Calculated properties

| formula | symmetry | case | theory | remark | result | measured |
|---|---|---|---|---|---|---|
| LaRh2Pt3 | #65 | - | DFT-PBEsol | - | lowest optical phonon frequency at Γ (imaginary shown as negative) 51.94 cm^-1; λep 0.396; electronic mean free path at room temperature 5.702 nm | - |
| RuSn2 | #140 | ε_biax = +2% in the (110) plane | WC | - | DOS within ~0.2 eV of EF 0.650 states/eV per atom | - |
| Zr2VB4 | #71 | ε_biax = +1.2% in the (001) plane | hybrid DFT (HSE06) | - | V/N 11 Å3/atom | - |
| AgMgAlTe3 | #8 | - | SevenNet-l3i5 (machine-learned potential) | - | G_Hill 13.16 GPa; Hill Young's modulus EH 35.44 GPa; highest Gamma-point phonon wavenumber of the calculated cell 313.1 cm^-1; ν (Hill average) 0.346; aggregate compressional wave velocity VP 3.489 km s⁻¹; transverse wave speed cT in a polycrystalline solid 1.692 km s⁻¹ | - |
| Ca2AlTaO6 | #225 | - | DFT (LDA) | - | theoretical band gap Eg 3.5 eV | - |
| BeZn4SeTe4 | #44 | ε_biax = +1% in the (100) plane | TASK | - | theoretical band gap Eg 2.6 eV | - |
| Na2TlNbO4 | #121 | ε_biax = -1% in the (001) plane | DFT-PBEsol | without LO-TO splitting | highest optical phonon frequency at Γ 796 cm^-1 | - |
| BaMgSe2 | P63/mmc | - | hybrid DFT (HSE06) | - | theoretical min. direct gap 2.587 eV | - |
| C49 TiSi2 | Cmcm | +2% biaxial strain in the (100) plane, other dimensions held | PBEsol+DMFT | - | largest local d moment surviving at long times in the paramagnet 0.094 Bohr magnetons; largest instantaneous d-electron local moment 1.632 Bohr magnetons; quasiparticle mass enhancement 1.108 | - |
| TlAlPAs | #115 | - | DFT (LDA) | - | ΔHf -0.2 eV atom⁻¹ | - |
| Al2P2SeS5 | #8 | - | HSE06+D3(BJ) | - | theoretical band gap Eg 1.5 eV | - |
| KIrS2 | #164 | - | MS1 | - | V/N 20 Å3/atom | - |
| MgAu2Al | #194 | - | hybrid DFT (HSE06) | - | V/N 18 Å3/atom | - |
| Ag2HgSnS2Se2 | Fmm2 | - | BEEF-vdW | - | ΔHf -0.2 eV atom⁻¹ | - |
| Ti3Ir2NiInAl2 | #38 | - | SevenNet-l3i5 (machine-learned potential) | - | G_Hill 41.02 GPa; Hill Young's modulus EH 112.9 GPa; ν (Hill average) 0.377; aggregate compressional wave velocity VP 4.774 km s⁻¹; transverse wave speed cT in a polycrystalline solid 2.123 km s⁻¹; θD^el 287.2 K | - |
| alpha-Zn2V2O7 | C2/c | +0.75% shear strain between [010] and [100] | PET-MAD-S 1.6 (machine-learned potential) | - | energy difference ΔE with respect to the unstrained lattice 0.063 meV/atom; τ 0.194 GPa | - |
| Cs2SrF4 | #139 | ε_biax = -1% in the (001) plane | hybrid DFT (HSE06) | - | lowest optical phonon frequency at Γ (imaginary shown as negative) 35.40 cm^-1 | - |
| BaAg2SnS4 | #23 | - | MACE-MPA-0 (machine-learned potential) | - | V/N 26 Å3/atom | volume 24.78 Å³/atom (diffraction) |
| rhombohedral tetraaluminium tricarbide | - | +1% [11-20] uniaxial strain | DFT (r2SCAN) | - | cell length c 24.90 Å; D_calc 2.971 g/cm^3; average nearest-neighbor distance ⟨dNN⟩ 1.961 Å; min. Al–1NN distance 1.914 Å; longest Al bond length in the first coordination shell 2.181 Å; average Poisson strain -0.210 % | unstrained Al4C3 (D7_1 type, R-3m): a = 3.33, c = 24.98 Å; unstrained Al4C3 (hexagonal, R-3m): density 2.99 g/cm³ |
| Mg4Te3S | #8 | - | DFT (r2SCAN) | - | theoretical min. direct gap 2.474 eV | - |
| HfTiMoNi | #99 | - | vdW-DF3-opt2 | - | theoretical band gap Eg 0.0 eV | - |
| Sc3FeO | #221 | ε_biax = -0.5% in the (111) plane | AM05 | - | magnetic moment 0.2 μB per atom | - |
| Zn3InAlS6 | #146 | - | PET-OMat-S (machine-learned potential) | - | ΔHf -0.8 eV atom⁻¹ | - |
| Ta2NbAsSb2 | #38 | - | r2SCAN+D3(BJ) | - | DOS within ~0.2 eV of EF 0.180 states/eV per atom | - |